First-principles data

Task: estimate the PET-OMAD-S (machine-learned potential) result for tetragonal Ba4BiSb in I4mm (1 + 1 superlattice).
Answer: volume 42.2 Å3/atom

Q: What does DFT-PBEsol give for hexagonal LiScSeS in P-6m2 (1 + 1 superlattice)?
A: The formation energy from the elements is -1.54 eV per atom.

Task: estimate the rVV10 result for trigonal In3AsSb2 in P3m1 (remark: doubtful: it includes the strain energy of another functional's geometry).
Answer: formation energy from the elements -0.09 eV per atom

Task: estimate the PET-MAD-S 1.6 (machine-learned potential) result for rhombohedral Ca3La3Pb2 in R-3m (1 + 1 superlattice).
Answer: volume 32.7 Å3/atom

Task: estimate the MACE-MPA-0 (machine-learned potential) result for C15 ZrFe2 in Fd-3m.
Answer: volume 14.7 Å3/atom
As measured, it has a volume of 14.83 Å³/atom (diffraction).

Task: estimate the DFT-r2SCAN result for monoclinic Ta2TiCN2 in Pm.
Answer: unit-cell parameter a 5.082 angstrom, lattice parameter b 2.904 angstrom, lattice constant c 5.250 angstrom, mass density 11.01 g/cc, average nearest-neighbor distance 2.086 angstrom and β (conventional cell) 118.9 °

Q: What does DFT (LDA) give for tetragonal Al2AsPS4Se4 in P-4 (2 + 2 superlattice)?
A: The effective mass of electrons is 0.99 m0.

Task: estimate the MS2 result for a two-dimensional crystal of CoTe2 (two layers, parallel, Te over a deeper Te).
Answer: workfunction 5.23 eV